PBEsol predicts that Hf3ZrIn2C2 (hafnium zirconium indium carbide) [P-3m1] has a ΔH_f of -0.79 eV/atom. PET-OMAD-S (machine-learned potential) gives HfNbSnS6 [Cm] (remark: doubtful: it includes the strain energy of another functional's geometry) a ΔH_f of -0.99 eV/atom. PBEsol gives ZnS [P63/mmc] a ΔH_f of -0.56 eV/atom. Experiment gives ZnS (F-43m) a formation enthalpy of -206 kJ/mol (298 K, thermochemical tables). r2SCAN gives Ti3Ru4Sb (titanium ruthenium antimonide) [R-3m] a ΔH_f of -0.69 eV/atom. HSE06 predicts that NaScSn2O6 (sodium scandium tin oxide) [R3] has a ΔH_f of -2.21 eV/atom. PBEsol predicts that Sr4MgS5 (strontium magnesium sulfide) [I4/mmm] has a ΔH_f of -1.97 eV/atom. optB88-vdW predicts that Hf4SiC5 [R3m] (remark: doubtful: it includes the strain energy of another functional's geometry) has a ΔH_f of 0.13 eV/atom. PBEsol predicts that LaCuSTe [R-3m] has a ΔH_f of -1.22 eV/atom. rMS-RPBEl predicts that Sc2C (scandium carbide) [P-3m1] has a ΔH_f of -0.47 eV/atom. rSCAN predicts that intermetallic TaCo [R-3m] (remark: doubtful: it includes the strain energy of another functional's geometry) has a ΔH_f of 0.25 eV/atom. LDA predicts that C2H6IP [Pbca] (remark: doubtful: it includes the strain energy of another functional's geometry) has a ΔH_f of -0.24 eV/atom. r2SCAN+rVV10 predicts that Nb4GaC2 (niobium gallium carbide) [R-3m] has a ΔH_f of -0.59 eV/atom.